## monoclinic K5RbI6 (C2/m)
PBE+D3(BJ) results
energy of formation: -1.92 eV per atom

## monoclinic ordered Hf0.25Zr0.25Ti0.5S2 (Pm)
PBE results
energy of formation: -1.34 eV per atom

## Sr3Ni2O6 (R-3c)
PBE+U results
energy of formation: -2.20 eV per atom

## rhombohedral ordered Mg0.2Hg0.2Zn0.6S (R3m)
rSCAN results
remark: doubtful: it includes the strain energy of another functional's geometry
energy of formation: -0.93 eV per atom

## tetragonal Al8Zn4Y (I4/mmm)
PBEsol results
remark: doubtful: it includes the strain energy of another functional's geometry
energy of formation: -0.09 eV per atom

## Ta3CN2 (Imm2), Imm2 order with 33% unlike pairs
revTPSS results
remark: doubtful: it includes the strain energy of another functional's geometry
energy of formation: -0.94 eV per atom

## MnHg2Sn2 (Fmmm)
MACE-MPA-0 (machine-learned potential) results
energy of formation: 0.08 eV per atom

## Sb2Se3 (Pnma)
PET-OMAD-S+D3(BJ) (machine-learned potential) results
energy of formation: -0.25 eV per atom
measured: formation enthalpy -128 kJ/mol (at 298.15 K, by direct synthesis calorimetry)

## tetragonal In8Ni2Fe3 (I-42m)
PBE results
energy of formation: 0.21 eV per atom

## CaCu5-type Cu5La
PET-OMat-S (machine-learned potential) results
energy of formation: -0.16 eV per atom
measured: formation enthalpy -75.7 kJ/mol (298 K)

## tetragonal SnHfSr2O6 (P4/mmm)
PBE results
remark: doubtful: it includes the strain energy of another functional's geometry
energy of formation: -2.71 eV per atom

## cubic TaFeLaKO6 (F-43m)
vdW-DF-C09 results
remark: doubtful: it includes the strain energy of another functional's geometry
energy of formation: -2.76 eV per atom